tungsten disulphide, vanadium atom occupying a W lattice site in a sheet, 14.3% V-doped, at an in-plane biaxial strain of +0.5%; HSE06 hybrid DFT; calculated widest gap near the Fermi level 1.157 eV; calculated gap between filled and empty levels 0.351 eV; net spin moment of the cell 1.002 μB; largest spin moment on one atom 0.744 μB
ordered Si2.5Ge1.5C [C2, No. 5]; LAK; calculated widest gap near the Fermi level 1.206 eV; calculated gap between filled and empty levels 1.206 eV
zinc(II) oxide, neutral H in an interstitial position (H_i), supercell of 36 atoms; DFT (PBEsol); calculated widest gap near the Fermi level 0.626 eV; calculated gap between filled and empty levels 0.000 eV; vs measured: undoped ZnO (P63mc): band gap = 3.2 eV (bulk)
ordered Ge0.5Si2.5N4 [Pm, No. 6], Ga atom occupying a Si lattice site (Ga_Si) (site 4 of 5), sublattice concentration 1/10; HSE06 hybrid DFT (remark: doubtful: the moment doesn't fit the electron count, so bands are partly filled on this k-mesh); calculated widest gap near the Fermi level 4.864 eV; calculated gap between filled and empty levels 0.000 eV; net spin moment of the cell 0.500 μB; largest spin moment on one atom 0.265 μB
Sn3Mg2O8 [P63mc, No. 186]; HSE06 hybrid DFT; calculated widest gap near the Fermi level 3.904 eV; calculated gap between filled and empty levels 3.904 eV
LiYS2 [R-3m], Ti substituting for Y, 25% Ti; r2SCAN meta-GGA; calculated widest gap near the Fermi level 1.061 eV; calculated gap between filled and empty levels 0.324 eV
TiSiC2 [P3m1, No. 156], Al atom occupying a Si lattice site (Al_Si) (site 1 of 2), sublattice concentration 1/8; HSE06 hybrid DFT; calculated widest gap near the Fermi level 1.203 eV; calculated gap between filled and empty levels 0.000 eV; net spin moment of the cell 1 μB; largest spin moment on one atom 0.144 μB
wurtzite SiGe [P63mc]; HSE06@PBE; calculated widest gap near the Fermi level 1.007 eV; calculated gap between filled and empty levels 1.007 eV; vs measured: Si0.5Ge0.5 (alloy, amorphous): optical gap = 1.45 eV (film, hydrogenated a-Si,Ge:H, about 50 at.% Ge, glow discharge, Tauc plot)
MgZnO2 [P3m1], neutral O vacancy (next to 1 Mg and 3 Zn), under +1.5% of biaxial strain in the (0001) plane, 36-atom cell; DFT (PBEsol); calculated widest gap near the Fermi level 2.108 eV; calculated gap between filled and empty levels 2.108 eV; vs measured: Mg0.5Zn0.5O (alloy): band gap = 4.5 eV (film, metastable solid solution)
tetragonal tungsten(VI) oxide [P4/ncc, No. 130]; HSE06@PBE; calculated widest gap near the Fermi level 2.635 eV; calculated gap between filled and empty levels 2.635 eV; vs measured: WO3 (P21/c): band gap = 2.75 eV (crystalline)
lithium niobite [P63/mmc, No. 194], F atom occupying an O lattice site (F_O), sublattice concentration 1/16; WC (remark: doubtful); calculated widest gap near the Fermi level 0.413 eV
ordered Sn0.2Si0.3Ge0.5 [C2, No. 5]; DFT (PBEsol); calculated widest gap near the Fermi level 0.431 eV; calculated gap between filled and empty levels 0.431 eV
ordered Sn0.25Si0.75O2 [C2/m, No. 12]; HSE06@PBE; calculated widest gap near the Fermi level 5.552 eV; calculated gap between filled and empty levels 5.552 eV
ordered In1.5Ga0.5O3 [R3, No. 146]; PBEsol+D3; calculated widest gap near the Fermi level 1.269 eV; calculated gap between filled and empty levels 1.269 eV
MgCdTe2 [R3m], neutral Te vacancy (next to 1 Cd and 3 Mg), 28-atom cell; PBE0; calculated widest gap near the Fermi level 3.234 eV; calculated gap between filled and empty levels 3.234 eV
Ge2Si [Pm, No. 6]; HSE03; calculated widest gap near the Fermi level 0.828 eV; calculated gap between filled and empty levels 0.828 eV
Mg5CdTe6 [C2, No. 5]; r2SCAN+D3(BJ); calculated widest gap near the Fermi level 0.827 eV; calculated gap between filled and empty levels 0.827 eV
GaSe [P-6m2], In substituting for Ga (site 1 of 2), 1 in 16; DFT-LDA; calculated widest gap near the Fermi level 0.510 eV; calculated gap between filled and empty levels 0.510 eV; vs measured: undoped GaSe (layered bulk, P-6m2): band gap = 2.1 eV (photoluminescence)
In2GeSiO7 [Cm, No. 8], neutral interstitial In (In_i), supercell of 33 atoms; DFT (PBE); calculated widest gap near the Fermi level 1.298 eV; calculated gap between filled and empty levels 0.000 eV
Sr3Al3Si2TaO14 [P321], neutral O interstitial, 46-atom cell; DFT-LDA; calculated widest gap near the Fermi level 4.126 eV; calculated gap between filled and empty levels 4.126 eV
Ga5InTe6 [Cm, No. 8], neutral In antisite on the Ga site (In_Ga) (site 2 of 5), supercell of 36 atoms; PBE+D3(BJ); calculated widest gap near the Fermi level 0.698 eV; calculated gap between filled and empty levels 0.698 eV
alpha-cristobalite silicon dioxide [P41212, No. 92], neutral O vacancy defect (Vac_O), supercell of 24 atoms; PBE0@PBE; calculated widest gap near the Fermi level 7.875 eV; calculated gap between filled and empty levels 7.875 eV; vs measured: undoped SiO2 (quartz, P3121): band gap = 9.0 eV (approximate)
alpha-tellurium dioxide, neutral Te vacancy defect (Vac_Te), supercell of 24 atoms; HSE06@PBE; calculated widest gap near the Fermi level 2.258 eV; calculated gap between filled and empty levels 2.258 eV; vs measured: undoped TeO2 (α, P41212): optical gap = 3.75 eV
tetragonal spinel lithium zinc niobate [P4322, No. 95]; HSE06@PBE; calculated widest gap near the Fermi level 4.934 eV; calculated gap between filled and empty levels 4.934 eV
InAlGa2O6 [R3, No. 146], neutral In vacancy defect (Vac_In), supercell of 40 atoms; HSE06@PBE; calculated widest gap near the Fermi level 2.308 eV; calculated gap between filled and empty levels 0.426 eV; net spin moment of the cell 2.999 μB; largest spin moment on one atom 0.309 μB
CaK2C2O6 [R-3m, No. 166]; TPSS; calculated widest gap near the Fermi level 4.820 eV; calculated gap between filled and empty levels 4.820 eV
ZrPI, sheet; PBE0@PBE; calculated widest gap near the Fermi level 3.191 eV; calculated gap between filled and empty levels 3.191 eV
Al4PAs3 [Amm2], neutral As interstitial, 64-atom cell; DFT-LDA; calculated widest gap near the Fermi level 0.897 eV; calculated gap between filled and empty levels 0.000 eV
H2CdO2 [P-3m1, No. 164], -1.6% biaxial strain in the (0001) plane, indexed on the ordered cell; PBE+D3(BJ); calculated widest gap near the Fermi level 1.708 eV; calculated gap between filled and empty levels 1.708 eV; vs measured: H2CdO2 (P-3m1): band gap = 4.45 eV (nanostructure, 40 nm, optical absorption)
gamma-germanium(IV) nitride [Fd-3m, No. 227], S atom occupying a N lattice site (S_N), sublattice concentration 1/16; DFT-LDA; calculated widest gap near the Fermi level 0.738 eV; calculated gap between filled and empty levels 0.000 eV
Ga2InYN4 [I-4, No. 82], Ca atom occupying an Y lattice site (Ca_Y), sublattice concentration 1/4; r2SCAN meta-GGA; calculated widest gap near the Fermi level 1.285 eV; calculated gap between filled and empty levels 0.000 eV
cuprite-type silver(I) oxide [Pn-3m, No. 224], neutral O vacancy defect (Vac_O), supercell of 48 atoms; HSE06 hybrid DFT; calculated widest gap near the Fermi level 1.796 eV; calculated gap between filled and empty levels 1.796 eV; vs measured: undoped Ag2O (Pn-3m): band gap = 1.4 eV (direct, approximate)